monoclinic As₈CdIn₄Sn₂Zn (space group C2, no. 5) / rev-vdW-DF2 / volume 28.1 Å³/atom
D1a Ni₄W, compare: elements / DFT (LDA) / volume in LDA 10.96 Å³ per atom / formation energy in LDA -0.156 eV per atom; vs experiment: volume = 11.67 Å³/atom (diffraction)
hexagonal FMoO₂ (space group P6₃/m, no. 176) / r²SCAN+U / calculated band gap 2.69 eV
rhombohedral CsCuO₂ (space group R3̄, no. 148) / r²SCAN+U / density 4.68 g/cm³ / energy above competing phases 198 meV/atom
monoclinic Ag₇CuMg₈Sb₈ (0 1 0) surface (space group C2, no. 5) / r²SCAN+rVV10 / surface energy 0.72 J/m2
Dy6Ga3Sn7 (space group P-6), (10-11) surface / DFT (r2SCAN) / surface energy 0.92 J/m2
hexagonal MoSi₂ (space group P6₂22, no. 180) / DFT (r2SCAN) / formation energy -0.45 eV/atom; vs experiment: MoSi2 (I4/mmm): formation enthalpy = -131 kJ/mol, or -0.454 eV/atom (298 K, thermochemical tables)
rhombohedral BeCu₂Sr (112̄6) surface (space group R3̄m, no. 166) / DFT (r2SCAN) / work function 3.05 eV
rhombohedral Mg₅Pd₅Sb (space group R3m, no. 160) / r²SCAN+rVV10 / net magnetic moment 0.00 μB/atom
monoclinic GeSbTe₄Y (space group Cm, no. 8) / phonons at Γ and the response to a field (r²SCAN) / static permittivity, as AMSET was given it 20.5 / polar phonon's effective energy 17 meV
monoclinic K₂O₉Ti₄ (space group C2/m, no. 12) / r²SCAN+U / formation energy -3.10 eV/atom
Na12Sr2Ca(CN2)9 (space group P-3m1) / hybrid DFT (HSE06) / calculated band gap 4.25 eV
NaNbO2 (space group P63/mmc) / DD-RSH-CAM with spin-orbit coupling / calculated band gap 2.48 eV
orthorhombic InPRh₂ (space group Pmmn, no. 59) / DFT-PBEsol / resistivity at 300 K of a square wire 8 nm wide 23.7 μΩ cm
trigonal Al₄Ga₄OsRu₃ (space group P3₂12, no. 153) / DFT (r2SCAN) / net magnetic moment 0.00 μB/atom
cubic Ru₂Y (space group Fd3̄m, no. 227) / DFT (r2SCAN) / density 9.12 g/cm³ / energy above competing phases 27 meV/atom / cohesive energy 5.86 eV/atom / states at Fermi level 0.86 per eV per atom